Simulation summary

| Crystal | Space group | Case | Theory | Remark | Result | observed |
|---|---|---|---|---|---|---|
| In3N2P | #156 | - | DFT (r2SCAN) | - | volume per atom 18.6 Å³ per atom | - |
| In2ScN3 | #164 | - | hybrid DFT (HSE06) | - | calculated band gap Eg 2.30 eV | - |
| ordered Mg3Sb0.5As1.5 | #8 | - | GLLB-SC | doubtful | effective mass of electrons 0.29 m0 | - |
| In | #139 | +0.5% biaxial strain in the (110) plane | DFT-PBEsol | - | a-axis length 3.375 Å; c 4.514 Å; ρ 7.415 g/cm^3; average nearest-neighbor distance ⟨dNN⟩ 3.276 Å; shortest center-to-vertex distance in the In coordination polyhedron 3.276 Å; longest In bond length in the first coordination shell 3.375 Å | unstrained In (distorted fcc, I4/mmm): density = 7.3 g/cm³; unstrained In (tetragonal, I4/mmm): a = 3.253, c = 4.946 Å |
| TiSnS4 | #82 | - | DFT-PBEsol | doubtful | mean electronic dielectric constant ε∞ 7.318; isotropically averaged refractive index n(λ → ∞) 2.705 | - |
| half-Heusler LiCdP | #216 | - | WC | - | softest optical mode frequency at q = 0 (negative if unstable) 210.7 cm-1 | - |
| K | #229 | at 2 GPa | DFT-PBEsol | - | volume per atom 52.2 Å³ per atom | K (Im-3m) at ambient pressure: volume = 71.77 Å³/atom (66 K, diffraction) |
| TaNbGe | #156 | - | DFT-PBEsol | - | θD from elastic constants 243.6 K | - |
| Nb2AlC MAX phase | #194 | - | WC | doubtful: it includes the strain energy of another functional's geometry | formation energy from the elements -0.60 eV atom⁻¹ | - |
| BeTe | F-43m | -2% uniaxial strain along [111] | GW (G₀W₀@PBE) | - | calculated band gap Eg 2.56 eV | unstrained BeTe (F-43m): band gap = 2.8 eV (indirect) |
| rock-salt SrO | Fm-3m | - | PBE0@PBE | - | calculated band gap Eg 5.76 eV | band gap = 6.1 eV (rocksalt, powder, O K-edge XES and XAS) |
| GaBPSb | P3m1 | - | HSEsol | - | calculated lowest direct band-gap energy E_dir 1.581 eV | - |
| cristobalite-type BPO4 | - | +1% biaxial strain in the (001) plane | TASK | doubtful | harmonic average of the effective mass of holes over crystal directions 2.355 m0 | - |
| TaRhCo2 | #123 | - | DFT-PBE | - | density of electronic states g(E) within roughly 0.2 eV on either side of the Fermi level 0.877 states/eV per atom; average band velocity magnitude at EF 2.930 10⁵ m/s; G_VRH 139.2 GPa; Young's modulus E in the Hill approximation 352.3 GPa; stiffness matrix element C11 387.9 GPa; stiffness matrix element C12 199.8 GPa | - |
| Li | #229 | - | DFT (r2SCAN) | - | volume per atom 21.0 Å³ per atom | volume = 21.61 Å³/atom (293 K, diffraction) |
| A15 Nb3Sb | - | - | DFT (r2SCAN) | - | volume per atom 18.4 Å³ per atom | volume = 18.19 Å³/atom (diffraction) |
| TiTaSi2 | #123 | - | DFT (LDA) | doubtful | average band velocity magnitude at EF 4.519 10⁵ m/s | - |
| C15 LaPt2 | - | - | PET-MAD-S 1.6 (machine-learned potential) | - | volume per atom 20.0 Å³ per atom | volume = 19.58 Å³/atom (diffraction) |
| HfSiC2 | #160 | - | optB88-vdW | - | formation energy from the elements -0.16 eV atom⁻¹ | - |
| C | Fd-3m | -0.8% biaxial strain in the (001) plane | DFT-PBE | - | volume per atom 5.6 Å³ per atom | unstrained C (Fd-3m): volume = 5.67 Å³/atom (323 K, diffraction) |
| TiMoN2 | #44 | - | r2SCAN+rVV10 | - | formation energy from the elements -1.30 eV atom⁻¹ | - |
| CaB6 | #221 | - | DFT-PBE | - | calculated band gap Eg 0.00 eV | band gap = 1.15 eV (cubic hexaboride, single crystal, ARPES combined with RIXS and x-ray absorption) |
| B2 AuZn | - | - | DFT-PBE | - | density of electronic states g(E) within roughly 0.2 eV on either side of the Fermi level 0.227 states/eV per atom | - |
| rock-salt SrSe | Fm-3m | - | DFT-PBEsol | - | a-axis length 6.204 Å; ρ 4.634 g/cm^3; average nearest-neighbor distance ⟨dNN⟩ 3.102 Å; shortest center-to-vertex distance in the Se coordination polyhedron 3.102 Å; longest Se bond length in the first coordination shell 3.102 Å | a = 6.24 Å (NaCl type), density = 4.53 g/cm³ (rock-salt, calculated density) |
| Ni2Ga3 | #164 | - | SCAN | - | volume per atom 13.4 Å³ per atom | volume = 13.89 Å³/atom (diffraction) |
| L12-ordered AgAu3 | - | - | DFT-PBEsol | - | volume per atom 16.9 Å³ per atom | - |
| α-quartz SiO2 | #152 | +2.4% uniaxial strain along [0001] | DFT-PBEsol | without LO-TO splitting | ω_max(Γ) 1148 cm-1 | unstrained SiO2 (P3221): highest zone-centre phonon = 1157 cm⁻¹ (1.5 K, infrared reflectivity fit) |
| rock-salt MgO | - | at 3 GPa | PET-OMat-S+D3(BJ) (machine-learned potential) | - | volume per atom 9.2 Å³ per atom | MgO (Fm-3m) at ambient pressure: volume = 9.34 Å³/atom (300 K, diffraction) |
| ordered Si0.5Sn0.5 | #186 | +1.5% biaxial strain in the (0001) plane | DFT (r2SCAN) | - | a-axis length 4.302 Å; c 6.956 Å; ρ 4.374 g/cm^3; average nearest-neighbor distance ⟨dNN⟩ 2.621 Å; shortest center-to-vertex distance in the Si coordination polyhedron 2.621 Å; longest Si bond length in the first coordination shell 2.627 Å | - |
| RuB2 | Fddd | - | WC | - | calculated band gap Eg 0.00 eV | RuB2 (Pmmn): band gap = 0 eV (a metal, no gap) |
| InAl2PAs2 | P3m1 | -2.25% uniaxial strain along [1-100] | GW (G₀W₀@PBE) | - | calculated band gap Eg 1.17 eV | - |
| BAl2As3 | P3m1 | - | GW (G₀W₀@PBE) | - | calculated band gap Eg 1.05 eV | - |